According to GGA-PBEsol, TaNbBi2 (Pc) has a V/N of 22.4 Å3/atom.

According to rev-vdW-DF2, trigonal GeYSb₃Te₇ (P3m1, no. 156) has a V/N of 32.0 Å3/atom.

According to PET-OMAD-S+D3(BJ) (machine-learned potential), hexagonal ordered W₀.₂₅Mo₀.₇₅S₂ (P6̄m2, no. 187) (uniaxial [112̄0] strain of +0.75%) has a V/N of 16.4 Å3/atom.

At the GGA-PBEsol level, cubic perovskite PbSnO₃ (Pm3̄m, no. 221) (at 4 GPa, starting from Pmmm) shows a V/N of 13.2 Å3/atom. In the lab, PbSnO3 (Fd-3m) at ambient pressure shows a volume of 15.39 Å³/atom (diffraction).